{"formula": "ilmenite-type zinc metatitanate", "sg": "R-3", "xc": "PET-OMAD-S (machine-learned potential)", "cell volume per atom [Å3/atom]": 10.2}
{"formula": "SnSi7Ge8", "sg": "P-4m2", "xc": "PET-OMAD-S (machine-learned potential)", "cell volume per atom [Å3/atom]": 22.0}
{"formula": "Al4AgAu", "sg": "Cccm", "xc": "GGA-PBEsol", "cell volume per atom [Å3/atom]": 17.2}
{"formula": "Cd3ZnS4", "sg": "P-43m", "case": "+0.5% biaxial strain in the (001) plane", "xc": "Stillinger-Weber (force field)", "cell volume per atom [Å3/atom]": 23.7}
{"formula": "NiCo2Si6", "sg": "I4/mmm", "case": "uniaxially strained by -2% along [100]", "xc": "r²SCAN", "cell volume per atom [Å3/atom]": 12.5}
{"formula": "NbLiS2", "sg": "P-6m2", "case": "biaxial ε∥ = -0.5%, (0001) plane", "xc": "GGA-PBEsol", "cell volume per atom [Å3/atom]": 15.5, "measured": "unstrained NbLiS2 (P63/mmc): volume = 15.49 Å³/atom (diffraction)"}
{"formula": "NaCl-type stannous selenide", "xc": "PET-MAD-S 1.6 (machine-learned potential)", "cell volume per atom [Å3/atom]": 27.4, "measured": "volume = 27.27 Å³/atom (diffraction)"}
{"formula": "Al3B5N8", "sg": "C2", "xc": "GGA-PBE", "cell volume per atom [Å3/atom]": 9.0}
{"formula": "cubic trivanadium silicide", "case": "biaxial ε∥ = -2%, (111) plane", "xc": "PET-OMat-S (machine-learned potential)", "cell volume per atom [Å3/atom]": 12.7, "measured": "unstrained V3Si (Pm-3n): volume = 13.03 Å³/atom (diffraction)"}
{"formula": "SiGe", "sg": "P-3m1", "xc": "Tersoff (force field)", "cell volume per atom [Å3/atom]": 21.3}
{"formula": "Al3InO6", "sg": "Cm", "xc": "GGA-PBE", "cell volume per atom [Å3/atom]": 10.7}
{"formula": "Y3Ge6N11", "sg": "P4bm", "case": "+1% biaxial strain in the (001) plane", "xc": "GGA-PBEsol", "cell volume per atom [Å3/atom]": 13.6}
{"formula": "Ni-diopside (NiCaSi2O6)", "case": "uniaxially strained by +2% along [001]", "xc": "GGA-PBE", "cell volume per atom [Å3/atom]": 11.4, "measured": "unstrained NiCaSi2O6 (C2/c): volume = 10.89 Å³/atom (diffraction)"}
{"formula": "SrCa3", "sg": "P6_3/mmc", "xc": "PBE+D3", "cell volume per atom [Å3/atom]": 46.3}
{"formula": "BiSb3Se6", "sg": "R3m", "case": "biaxial ε∥ = -1.5%, (0001) plane", "xc": "LDA", "cell volume per atom [Å3/atom]": 25.6}
{"formula": "Al2RhLi", "sg": "Fm-3m", "case": "biaxial ε∥ = +2%, (001) plane", "xc": "GGA-PBEsol", "cell volume per atom [Å3/atom]": 13.6, "measured": "unstrained Al2RhLi (Fm-3m): volume = 13.35 Å³/atom (diffraction)"}
{"formula": "GeSi5", "sg": "Cmc2_1", "xc": "rSCAN", "cell volume per atom [Å3/atom]": 22.0}
{"formula": "diamond-cubic germanium", "sg": "Fd-3m", "xc": "PW91", "cell volume per atom [Å3/atom]": 23.9, "measured": "volume = 22.63 Å³/atom (298 K, diffraction)"}
{"formula": "ZnGe2SnO5", "sg": "P3m1", "xc": "rVV10", "cell volume per atom [Å3/atom]": 15.1}
{"formula": "rhombohedral lanthanum aluminium oxide", "sg": "R-3c", "xc": "GGA-PBEsol", "cell volume per atom [Å3/atom]": 10.8, "measured": "volume = 10.85 Å³/atom (diffraction)"}
{"formula": "P4S5", "sg": "P21/m", "xc": "r²SCAN+D3(BJ)", "cell volume per atom [Å3/atom]": 22.8, "measured": "volume = 23.20 Å³/atom (diffraction)"}
{"formula": "AlGa3In2N6", "sg": "P3m1", "xc": "PET-OMat-S (machine-learned potential)", "cell volume per atom [Å3/atom]": 10.6}
{"formula": "ReSnTe4", "sg": "P-6m2", "xc": "rev-vdW-DF2", "cell volume per atom [Å3/atom]": 28.3}
{"formula": "Ni2La3B2N3", "sg": "I4/mmm", "case": "biaxial ε∥ = -2.4%, (001) plane", "xc": "GGA-PBEsol", "cell volume per atom [Å3/atom]": 13.4, "measured": "unstrained Ni2La3B2N3 (I4/mmm): volume = 14.30 Å³/atom (diffraction)"}